Simulation summary

At the DFT (PBEsol) level, orthorhombic VPtNi (No. 44) shows a unit-cell parameter a of 2.653 Å, a b of 3.613 Å, a c of 7.916 Å, a ρ_calc of 13.34 g cm⁻³ and an average nearest-neighbor distance of 2.575 Å.
At the DFT (r2SCAN) level, hexagonal MgS2 (No. 194) shows a unit-cell parameter a of 3.930 Å, a c of 9.143 Å, a ρ_calc of 2.402 g cm⁻³ and an average nearest-neighbor distance of 2.252 Å.
According to DFT (r2SCAN), a nanosheet of Hf2Ti2S4TeSe3 (+0.75% uniaxial strain along a shortest lattice vector) has a unit-cell parameter a of 7.317 Å, a b of 12.55 Å, an average nearest-neighbor distance of 2.511 Å, a thickness between the outermost atoms of 3.387 Å, a minimum distance from Ti to its nearest neighbors of 2.427 Å and a largest Ti–ligand distance in the first coordination shell of 2.780 Å.
At the DFT (PBE) level, orthorhombic NbWO4 (No. 65) (at 6 GPa) shows a unit-cell parameter a of 6.976 Å, a b of 7.038 Å, a c of 2.768 Å, a ρ_calc of 8.326 g cm⁻³, an average nearest-neighbor distance of 1.989 Å and a minimum distance from W to its nearest neighbors of 1.954 Å.
At the DFT (PBE) level, CdZn3O4 (P3m1) shows a unit-cell parameter a of 3.356 Å, a c of 11.05 Å, a ρ_calc of 5.740 g cm⁻³ and an average nearest-neighbor distance of 2.018 Å.
When MnPS3 (C2/m) is measured, a = 6.05, b = 10.52, c = 6.8 Å (monoclinic layered, powder, 300 K, diffraction, on the paper's own axes). At the rVV10 level, monoclinic manganese phosphorus trisulfide (No. 12) (remark: not the ground state) shows a unit-cell parameter a of 6.101 Å, a b of 10.56 Å, a c of 6.771 Å, a ρ_calc of 2.904 g cm⁻³, an average nearest-neighbor distance of 2.172 Å and a β (conventional cell) of 107.4 °.
At the DFT (PBEsol) level, monoclinic Pb3Sn2TiO9 (No. 6) shows a unit-cell parameter a of 4.118 Å, a b of 4.029 Å, a c of 12.09 Å, a ρ_calc of 8.702 g cm⁻³, an average nearest-neighbor distance of 2.060 Å and a β (conventional cell) of 90.64 °.
As measured, Al (Fm-3m) has a = 4.049 Å (fcc) and a density of 2.69 g/cm³ (fcc, 293 K). According to DFT (PBE), Al (Fm-3m) has a unit-cell parameter a of 4.039 Å, a ρ_calc of 2.721 g cm⁻³ and an average nearest-neighbor distance of 2.856 Å.
At the DFT (PBEsol) level, Pt2Ni5 (R-3m) (no spin) shows a unit-cell parameter a of 2.610 Å, a c of 42.61 Å, a ρ_calc of 13.54 g cm⁻³ and an average nearest-neighbor distance of 2.469 Å.
At the DFT (r2SCAN) level, Y3GeN3O2 (Fmm2) (+1.5% biaxial strain in the (001) plane) shows a unit-cell parameter a of 9.260 Å, a b of 11.25 Å, a c of 8.884 Å, a ρ_calc of 5.933 g cm⁻³, an average nearest-neighbor distance of 2.057 Å and a minimum distance from Y to its nearest neighbors of 2.224 Å.
At the PBE+D3(BJ) level, monoclinic InGaSSe (No. 8) shows a unit-cell parameter a of 11.03 Å, a b of 3.878 Å, a c of 4.622 Å, a ρ_calc of 5.290 g cm⁻³, an average nearest-neighbor distance of 2.449 Å and a β (conventional cell) of 110.1 °.
At the DFT (PBEsol) level, Zn4S3Te (P3m1) shows a unit-cell parameter a of 3.911 Å, a c of 12.86 Å, a ρ_calc of 4.731 g cm⁻³ and an average nearest-neighbor distance of 2.354 Å.
According to DFT (PBEsol), hexagonal Pt6GeSi2 (No. 174) (at 9 GPa) has a unit-cell parameter a of 6.498 Å, a c of 3.480 Å, a ρ_calc of 16.95 g cm⁻³ and an average nearest-neighbor distance of 2.448 Å.
According to DFT (PBEsol), rhombohedral Na2Nb3S6 (No. 155) (+2% uniaxial strain along [0001]) has a unit-cell parameter a of 5.772 Å, a c of 44.04 Å, a ρ_calc of 4.055 g cm⁻³, an average nearest-neighbor distance of 2.539 Å, a minimum distance from Nb to its nearest neighbors of 2.465 Å and a largest Nb–ligand distance in the first coordination shell of 2.477 Å.
When LaHg (Pm-3m) is measured, a = 3.845 Å (CsCl type, 298 K). At the DFT (PBEsol) level, CsCl-type LaHg (No. 221) shows a unit-cell parameter a of 3.841 Å, a ρ_calc of 9.946 g cm⁻³ and an average nearest-neighbor distance of 3.327 Å.
According to r2SCAN+D3(BJ), tetragonal Ti2CS2 (No. 139) has a unit-cell parameter a of 4.048 Å, a ρ_calc of 3.270 g cm⁻³ and an average nearest-neighbor distance of 2.229 Å.